* FeMn2Ni (P4/mmm): SevenNet-l3i5 (machine-learned potential) (remark: not the ground state; doubtful: it relaxed to a cell whose proportions differ from the given one's by over 8%) isotropic shear modulus μ (Hill approximation) 57.01 GPa, aggregate Young's modulus Y (VRH) 163.7 GPa, elastic constant C11 510.6 GPa, elastic constant C12 339.0 GPa, elastic constant C13 420.6 GPa, elastic constant C33 425.0 GPa
* MoCrC2 (P63/mmc): PET-OMat-S (machine-learned potential) isotropic shear modulus μ (Hill approximation) 238.3 GPa, aggregate Young's modulus Y (VRH) 582.3 GPa, elastic constant C11 583.7 GPa, elastic constant C12 169.4 GPa, elastic constant C13 225.9 GPa, elastic constant C33 769.6 GPa
* Zn3S2Te (P3m1): PET-OMat-S (machine-learned potential) isotropic shear modulus μ (Hill approximation) 26.88 GPa, aggregate Young's modulus Y (VRH) 69.43 GPa, elastic constant C11 96.99 GPa, elastic constant C12 34.41 GPa, elastic constant C13 31.82 GPa, elastic constant C33 110.5 GPa
* HfSnSe4 (P-3m1): PBE+D3(BJ) isotropic shear modulus μ (Hill approximation) 22.26 GPa, aggregate Young's modulus Y (VRH) 55.14 GPa, elastic constant C11 113.3 GPa, elastic constant C12 26.03 GPa, elastic constant C13 11.29 GPa
* Mg2Co3Ni3C2 (P-4m2): PET-OMat-S (machine-learned potential) isotropic shear modulus μ (Hill approximation) 80.34 GPa, aggregate Young's modulus Y (VRH) 210.2 GPa, elastic constant C11 342.4 GPa, elastic constant C12 103.8 GPa, elastic constant C13 103.2 GPa, elastic constant C33 337.0 GPa
* Au4SrP2 (R-3m): MACE-MPA-0 (machine-learned potential) isotropic shear modulus μ (Hill approximation) 9.27 GPa, aggregate Young's modulus Y (VRH) 26.60 GPa, elastic constant C11 80.10 GPa, elastic constant C12 63.59 GPa, elastic constant C13 57.99 GPa, elastic constant C33 89.56 GPa
* HgTe (F-43m): r2SCAN meta-GGA isotropic shear modulus μ (Hill approximation) 13.78 GPa, aggregate Young's modulus Y (VRH) 37.09 GPa, elastic constant C11 50.22 GPa, elastic constant C12 34.84 GPa, elastic constant C44 20.37 GPa, VRH Poisson's ratio 0.345 [observed: shear modulus 14.7 GPa, Young's modulus 39.4 GPa (290 K, Hill average from single-crystal stiffnesses), C11 54.8 GPa (zincblende, 290 K), C12 38.1 GPa (zincblende, 290 K), C44 21.1 GPa (single crystal), Poisson's ratio 0.35 (290 K, Hill average from single-crystal stiffnesses)]
* tiemannite (mercury selenide): Stillinger-Weber (force field) isotropic shear modulus μ (Hill approximation) 18.81 GPa, aggregate Young's modulus Y (VRH) 50.32 GPa, elastic constant C11 70.47 GPa, elastic constant C12 42.17 GPa, elastic constant C44 22.76 GPa, VRH Poisson's ratio 0.338 [observed: shear modulus 14.8 GPa (isotropic average of measured elastic constants), C11 69 GPa (0 K, 10 MHz ultrasonic pulse-echo), C12 51 GPa (single crystal), C44 22 GPa (at 300 K, by pulse-echo sound-velocity measurements), Poisson's ratio 0.361 (isotropic average of measured elastic constants)]